Computed values

compound	space group	system	functional	remark	result	experimental value
ScAlN$_2$	#156	-	r2SCAN	-	cell parameter a 3.323 Å; cell length c 5.184 Å; crystallographic density D$_x$ 3.347 g/cm3; mean distance to the closest neighbouring atom 1.939 Å; min. internuclear distance 1.874 Å	-
Nb$_2$AsP(1 0 0) slab	#44	10.2 Å thick film	WC	-	calculated E$_{gap}$ 0.00 eV	-
hexagonal cadmium selenide(11-20) slab	-	6.4 Å thick film	PBE+D3(BJ)	-	calculated E$_g$ (direct) 1.905 eV	bulk CdSe (hexagonal, P63mc): band gap = 1.74 eV
gray antimony (Sb)	-	substitutional Si atom, 1-in-32 replacement	SevenNet-l3i5 (machine-learned potential)	-	substitutional energy 0.94 eV	-
Na$_3$VO$_4$ (trisodium vanadate)	#121	-	r²SCANh	-	calculated largest gap near E$_F$ 5.236 eV; calculated energy separation between the highest filled and lowest empty states 5.236 eV	-
WHfS$_2$Se$_2$	#6	-	r²SCAN+D3(BJ)	-	formation energy -1.02 eV atom⁻¹	-
rock-salt barium selenide(0 0 1) slab	-	16.4 Å thick film	PBE+rVV10L	-	electron affinity 2.51 eV	BaSe (cubic, Fm-3m): electron affinity = 0.95 eV (298 K)
W4Mo3N7	P-6m2	-	r2SCAN	-	DOS within ~0.4 eV of E$_F$ 0.540 states/eV per atom	-
NbWS2Se2	P-6m2	-	PBE+D3(BJ)	doubtful	DOS within ~0.4 eV of E$_F$ 0.393 states/eV per atom	-
TaNb$_2$CN$_2$	#71	neutral Nb vacancy, 30-site supercell, all Δμ = 0 relative to the elemental phases	r2SCAN	doubtful: the cells may differ in a second way, such as a distortion that only some of them made, so their differences needn't come from the stated change	E$_{form}$ 0.66 eV	-
CuAu-type NiPt	-	-	vdW-DF-C09	-	net spin moment 0.51 μB/atom	Ni0.5Pt0.5 (alloy, Fm-3m): saturation moment per atom = 0.22 μB (average moment per atom)
MgZnSi$_2$N$_4$	#7	-	PBE	-	average volume per atom 10.7 Å³/atom	-